Computed values

Within GFN1-xTB (tight binding), SnSi3 (Pmmn) (-1.5% biaxial strain in the (010) plane) is found to have a volume of 23.7 Å3/atom.
Within hybrid DFT (HSE06), TiScN (P-6m2, No. 187) is found to have a volume of 13.8 Å3/atom.
Within DFT-LDA, CuZr2As4 (P-4m2, No. 115) is found to have a volume of 17.6 Å3/atom.
rock-salt indium nitride (uniaxially strained by +1% along [111]) was studied in PET-OMAD-S (machine-learned potential), where its volume equals 12.7 Å3/atom. As measured, unstrained InN (P63mc) has a volume of 15.39 Å³/atom (diffraction).
Within DFT (PBEsol), Cu2SiSe3 (Cmc21, No. 36) is found to have a volume of 20.3 Å3/atom.
Ni4PtMn (Cmmm, No. 65) (uniaxially strained by -1.5% along [100]) was studied in SevenNet-l3i5 (machine-learned potential), where its volume equals 12.0 Å3/atom.
ZnLiGe (F-43m, No. 216) was studied in vdW-DF3-opt1, where its volume equals 16.0 Å3/atom. In the lab, ZnLiGe (P-6m2) shows a volume of 16.49 Å³/atom (diffraction).
Zn2CdMgTe4 (P-42m, No. 111) was studied in DFT (r2SCAN), where its volume equals 31.5 Å3/atom.
Within DFT (r2SCAN), Cu8Ir (I4/mmm, No. 139) (uniaxially strained by -0.75% along [110]) is found to have a volume of 11.8 Å3/atom.
Within DFT (PBEsol), HfSi4C5 (P3m1, No. 156) is found to have a volume of 11.3 Å3/atom.
Within DFT (r2SCAN), PtRhMoTa (Pmmm, No. 47) is found to have a volume of 15.3 Å3/atom.
Within TM, Al3PtIr2Ti3 (P-62m, No. 189) is found to have a volume of 15.1 Å3/atom.
Within DFT (PBEsol), Cu2RuV (P4/mmm, No. 123) is found to have a volume of 12.2 Å3/atom.
HfTeSe (C2/m, No. 12) ((100) in-plane biaxial strain of +1.5%) was studied in rVV10, where its volume equals 29.4 Å3/atom.
BaSrAg2PAs (Imm2) was studied in HISS, where its volume equals 25.6 Å3/atom.
Ba2As (Fm-3m, No. 225) was studied in TM, where its volume equals 39.2 Å3/atom. Experiment gives Ba2As (I4/mmm) a volume of 38.07 Å³/atom (diffraction).